Simulation summary

We ran PBEsol on NaCaCoH6 (space group No. 216) and found that its volume is 9 Å^3/atom.

When Ru3Pt (space group Imm2) is calculated with r2SCAN+rVV10, the volume is 14 Å^3/atom.

When hexagonal close-packed Al (-1.6% strain applied along the [0001] axis) is calculated with EAM (force field), the strain-induced change in total energy is 0.590 meV per atom and the longitudinal stress in uniaxial tension (+) or compression (−) is -0.678 GPa.

When ordered SrPdGe0.5Si0.5 (space group No. 99) is calculated with HSE06, the density of states within about 0.2 eV of the Fermi energy is 0.534 states/eV per atom.

When Rb2KCu3Sb2 (space group R-3m) is calculated with r2SCAN, the formation energy is -0.3 eV per atom.

We ran MACE-MPA-0+D3(BJ) (machine-learned potential) on C5H5N3O (space group No. 2) (8 GPa) and found that its volume is 8 Å^3/atom. Experiment gives C5H5N3O (P-1) at ambient pressure a volume of 9.62 Å³/atom (122 K, diffraction).

We ran PET-OMat-S (machine-learned potential) on Ce2PdPt5Al4 (space group No. 65) and found that its formation energy is -1.0 eV per atom.

We ran GLLB-SC on Sr4SeTe3 (space group Cmmm) (+2.4% uniaxial strain along [100]) and found that its hole effective mass mh* harmonically averaged over directions is 0.480 m_0.